First-principles data

[PET-OMat-S (machine-learned potential)] monoclinic ordered Ga0.5Al0.5Sb (Cm): formation energy per atom = 0.05 eV/atom
[optB88-vdW] Pb3Sn3S5Se (Cm): theoretical occupied-unoccupied gap = 0.191 eV
[PBE] hexagonal V2SiN2S2 (P-6m2), Se_N defect (3-fold site), under -2.4% of biaxial strain in the (0001) plane (on the ordered crystal's own axes), 1 in 8: substitutional energy = 7.91 eV
[r2SCAN] CsCl-type MgAu, neutral V_Au defect, 32-atom cell: average outward displacement of the defect's nearest neighbors = -0.026 Å, largest atomic shift in the host crystal = 0.026 Å
[PET-MAD-S 1.6 (machine-learned potential)] CsCl-type LuAu: V/N = 21.3 Å^3/atom; vs experiment: volume = 21.35 Å³/atom (diffraction)
[AM05] orthorhombic CoNiGeSi(010) surface (Pmn2_1), 5.3 Å film: work function φ = 4.52 eV
[rev-vdW-DF2] monoclinic H4CdZnO4 (P2/m), 2D form, 2 layers: CBM depth below vacuum = 2.30 eV
[PBEsol] monoclinic Hg3ZnSe2Te2 (Cm): lattice constant a = 14.60 Å, lattice parameter b = 4.373 Å, length of lattice vector c = 7.591 Å, crystallographic density D_x = 7.521 g cm⁻³, mean distance to the closest neighbouring atom = 2.610 Å, conventional unit-cell parameter β = 100.2 deg
[r²SCAN+rVV10] cubic NiCu2(110) surface (Fm-3m), 7.5 Å film: γ_surf = 1.71 J/m²
[PBE] cubic Mg2OsH6 (Fm-3m) (remark: doubtful: it includes the strain energy of another functional's geometry): formation energy per atom = -0.30 eV/atom
[PBEsol] orthorhombic PtPdGeSi(010) surface (Pmc2_1), 18.3 Å film: average DOS within approximately ±0.2 eV of the Fermi level = 0.343 states/eV per atom
[GLLB-SC] rhombohedral ScSbSe2Te (R3m): electron effective mass m* = 0.41 m_e
[HSE06@PBE] zinc-blende ZnSe (F-43m), (110) surface, 10.1 Å film: theoretical band-gap energy = 2.67 eV; vs experiment: bulk ZnSe (cubic, F-43m): band gap = 2.8 eV
[LDA] hexagonal WTiSi2(010) surface (P-6m2), 8.9 Å film: work function φ = 3.81 eV
[PBEsol] cobalt aluminate spinel: largest local spin magnetic moment μ_spin = 2.503 μB; vs experiment: ordered moment = 1.9 μB (spinel, for Co, collinear, along [001])
[revPBE] rhombohedral Fe2CoPt3Ni2 (R3m) (remark: doubtful: it includes the strain energy of another functional's geometry): formation energy referenced to the R3m phases of FeCo2Ni and FePt2Ni = 25.24 meV/atom